Calculated properties

DFT-r2SCAN gives Mo2Co3Al (Cmmm) (at 2 GPa) a mean atomic volume of 12.2 Å³/atom.

WC gives Li₂Nb₂O₇Pb (I4/mmm) a mean atomic volume of 11.9 Å³/atom.

r2SCAN+D3(BJ) predicts that C₁₀H₁₄MgN₄O₈ (P1̄) has a mean atomic volume of 9.1 Å³/atom. Experimentally, it has a volume of 9.69 Å³/atom (293 K, diffraction).

PET-OMat-S (machine-learned potential) gives CrCs₂F₂I₄ (I4/mmm) a mean atomic volume of 39.7 Å³/atom.